Simulation summary

According to MACE-MPA-0 (machine-learned potential), ScBiO3 in R3c, No. 161 has an atomic volume of 14.2 Å^3/atom. As measured, ScBiO3 (C2) has a volume of 13.73 Å³/atom (diffraction).
At the DFT-r2SCAN level, Zr4Al3C6 in P63/mmc (+1.5% uniaxial strain along [0001]) shows an atomic volume of 12.5 Å^3/atom.
According to DFT-PBE, RuSi2 in Fm-3m, No. 225 has an atomic volume of 15.3 Å^3/atom.
According to DFT-PBEsol, YBi2O4Cl in P4/mmm has an atomic volume of 16.3 Å^3/atom. Measurements on it find a volume of 16.46 Å³/atom (diffraction).
At the PBE+D3(BJ) level, trigonal tellurium in P3121, No. 152 shows an atomic volume of 32.1 Å^3/atom. Experiment gives it a volume of 34.00 Å³/atom (diffraction).
At the DFT-PBE level, ScLuTa2O8 in P2, No. 3 shows an atomic volume of 12.4 Å^3/atom.
At the DFT-PBEsol level, TiV2NbO8 in Cmmm (-0.5% biaxial strain in the (001) plane) shows an atomic volume of 10.3 Å^3/atom.
At the DFT-PBE level, MgZn3O4 in P-43m, No. 215 shows an atomic volume of 12.3 Å^3/atom.
According to PET-OMAD-S (machine-learned potential), InGaO3 in R-3, No. 148 (P = 4 GPa) has an atomic volume of 11.0 Å^3/atom. Experimentally, InGaO3 (P63/mmc) at ambient pressure has a volume of 11.42 Å³/atom (diffraction).
At the PET-OMat-S (machine-learned potential) level, Cd4SnS3Te2 in I4mm, No. 107 shows an atomic volume of 25.3 Å^3/atom.
According to DFT-PBEsol, SnSi2 in P6/mmm, No. 191 has an atomic volume of 19.5 Å^3/atom.
According to GFN1-xTB (tight binding), zinc-blende aluminum phosphide in F-43m, No. 216 (biaxial ε∥ = -1%, (110) plane) has an atomic volume of 21.2 Å^3/atom.
According to DFT-r2SCAN, L12 ScPt3 in Pm-3m has an atomic volume of 15.8 Å^3/atom. As measured, ScPt3 (Pm-3m) has a volume of 15.50 Å³/atom (diffraction).
At the rigid-ion Morse (force field) level, SnSi3O8 in C2, No. 5 shows an atomic volume of 14.8 Å^3/atom.
According to DFT-PBEsol, CsCl-type YCu has an atomic volume of 19.7 Å^3/atom.
According to PET-OMat-S (machine-learned potential), GaAl2P3 in I-4m2, No. 119 has an atomic volume of 20.9 Å^3/atom.